Compound	Symmetry	System	Method	Result	experimental value
KLaO$_{2}$	R-3m, no. 166	-	DFT (PBEsol)	elastic tensor component C$_{33}$ 94.84 GPa; elastic tensor component C$_{44}$ 24.79 GPa; ν (Hill average) 0.274; polycrystalline longitudinal sound velocity 5.055 km s⁻¹; isotropic aggregate V$_{S}$ 2.822 km s⁻¹; elastic-constant Debye temperature T$_{D}$ 355.6 K	-
zinc-blende SiGe	-	-	MS2	average volume per atom 21 Å^3/atom	-
zinc-blende BeS	-	-	DFT (PBEsol)	bulk modulus B$_{0}$ 97 GPa	bulk modulus 105 GPa
rutile SnO$_{2}$	-	(001)-plane biaxial strain: +3%, cell clamped out of plane	DFT (PBEsol)	hole effective mass (harmonic mean over directions) 1.484 m0; energy relative to the unstrained structure 23.19 meV per atom; average in-plane normal stress (+ tensile, − compressive) 9.646 GPa	-
MgSiO3	R-3c	-	MACE-MPA-0+D3(BJ) (machine-learned potential)	ΔE$_{f}$ -2.8 eV atom⁻¹	MgSiO3 (enstatite, Pbca): formation enthalpy -1545.6 kJ/mol (298 K, assessed for consistency with phase equilibria)
B1 ScSb	-	+0.5% biaxial strain parallel to (110)	DFT (PBEsol)	DOS within ~0.2 eV of E$_{F}$ 0.184 states/eV per atom; average Fermi velocity 6.866 10⁵ m/s; Drude ħω_p (rms average over x, y and z) 2.994 eV; orientationally averaged ρλ figure of merit 38.36 10⁻¹⁶ Ω m²; energy relative to the unstrained structure 0.485 meV per atom; average in-plane normal stress (+ tensile, − compressive) 0.639 GPa	-
3C-SiC	F-43m, no. 216	+1.2% axial strain in the [110] direction	MS2	average volume per atom 10 Å^3/atom	unstrained SiC (F-43m): volume 10.35 Å³/atom (diffraction)
fluorite CdF$_{2}$	Fm-3m, no. 225	uniaxial strain ∥ [001]: -3%, transverse dimensions constant	HSE06@PBE	theoretical direct band gap 5.672 eV	unstrained CdF2 (Fm-3m): smallest direct gap 8.7 eV
L12 PdPt$_{3}$	-	-	SevenNet-l3i5 (machine-learned potential)	isotropic aggregate V$_{S}$ 1.789 km s⁻¹; elastic-constant Debye temperature T$_{D}$ 240.5 K	-
KI	Pm-3m	-	SCAN	average volume per atom 39 Å^3/atom	KI (Fm-3m): volume 44.09 Å³/atom (diffraction)
TiV$_{2}$CN$_{2}$	P-6m2, no. 187	-	DFT (PBEsol)	DOS within ~0.2 eV of E$_{F}$ 0.732 states/eV per atom; spin polarization near E$_{F}$ -8.58 %; Voigt–Reuss–Hill shear modulus 200.1 GPa; Young's modulus (Voigt–Reuss–Hill average) 491.9 GPa; elastic tensor component C$_{11}$ 553.6 GPa; elastic tensor component C$_{12}$ 184.2 GPa	-
CsAu$_{2}$	P6/mmm, no. 191	-	DFT (PBE)	theoretical bandgap 0.0 eV	-